compound; symmetry; system; theory; result; experiment
orthorhombic Sc3InN4; #59; Mn_Sc (site 2 of 3), substitution level 1/12; HSE12s; "theoretical max. energy gap near EF 1.353 eV; theoretical E_gap (HOMO-LUMO) 1.353 eV; total magnetization of the cell 4 μ_B; highest spin magnetic moment among all atomic sites 3.865 μ_B"; -
rhombohedral Cd5HgSSe5; #146; Sb_Se (site 2 of 3), substitution level 1/20; PBEsol0; "theoretical max. energy gap near EF 1.376 eV; theoretical E_gap (HOMO-LUMO) 1.376 eV; total magnetization of the cell 1 μ_B; highest spin magnetic moment among all atomic sites 0.388 μ_B"; -
monoclinic Li3AlGa2O6; #12; neutral Al_Ga, periodic cell with 36 atoms; RS-DDH; "theoretical max. energy gap near EF 7.560 eV; theoretical E_gap (HOMO-LUMO) 7.560 eV"; -
cubic Ni2SiO4; #227; -; HISS; "theoretical max. energy gap near EF 5.867 eV; theoretical E_gap (HOMO-LUMO) 5.867 eV; highest spin magnetic moment among all atomic sites 1.767 μ_B"; Ni2SiO4 (Pnma): ordered moment = 2.03 μB (for Ni, 2 K, neutron powder diffraction)